Q: What does GGA-PBE give for a sheet of HgAu2SiS4?
A: The ionisation energy is 5.48 eV.

Task: estimate the PET-OMat-S (machine-learned potential) result for CuAu-ordered Ga2AsSb.
Answer: Voigt–Reuss–Hill shear modulus 32.84 GPa, Young's modulus (Voigt–Reuss–Hill average) 81.19 GPa, c11 100.2 GPa, c12 18.50 GPa, c13 35.87 GPa and c33 81.13 GPa

Q: What does GFN1-xTB (tight binding) give for AgI [#216] (biaxially strained by +3% in the (001) plane)?
A: The cell volume per atom is 36.4 Å³ per atom.
In the lab, unstrained AgI (F-43m) shows a volume of 34.31 Å³/atom (diffraction).

Task: estimate the r²SCAN+rVV10 result for InBN2 [#189].
Answer: calculated band-gap energy 1.29 eV

Q: What does SevenNet-l3i5 (machine-learned potential) give for Ga2PSb [#115] (same cell size and shape as Ga2AsSb)?
A: The c44 is 32.58 GPa, the ν (Hill average) is 0.215, the polycrystalline longitudinal sound velocity is 4.098 km/s, the transverse sound velocity vt of the polycrystalline aggregate is 2.468 km/s and the Debye temperature from elastic wave velocities is 272.2 K.

Q: What does GGA-PBEsol give for In7P6As [R3m] (+1.6% biaxial strain in the (0001) plane) (remark: doubtful: the gap is so narrow that the bands may be inverted)?
A: The conduction-band effective mass is 0.02 m₀.

Task: estimate the GGA-PBEsol result for IrPt3Ge2Si2 [#6].
Answer: unit-cell edge length a 5.588 angstrom, b lattice parameter 3.627 angstrom, lattice constant c 6.027 angstrom, density 13.31 g/cm³, mean nearest-neighbour (NN) spacing 2.440 angstrom and β (conventional cell) 90.31 deg

Q: What does DFT-LDA give for GeSSe [#156]?
A: The bulk elastic modulus is 45 GPa.

Q: What does PET-OMat-S (machine-learned potential) give for Co4PtRuSi6 [#121]?
A: The lowest Γ-point phonon frequency excluding acoustic modes (imaginary reported as negative) is 84.09 cm^-1.

Q: What does rev-vdW-DF2 give for PbSiPAs [#160] (2 GPa)?
A: The volumetric change is -3.390 %.

Q: What does GGA-PBEsol give for GeScSbSe4 [I-4m2] (-2.4% uniaxial strain along [001]) (remark: doubtful: the gap is so narrow that the bands may be crossed or inverted)?
A: The calculated band-gap energy is 0.05 eV.

Task: estimate the PW91 result for Au2AgN [#123] (biaxially strained by +1% in the (001) plane).
Answer: strain energy per atom 2.669 meV/atom and ⟨σ∥⟩ (tension positive) 2.202 GPa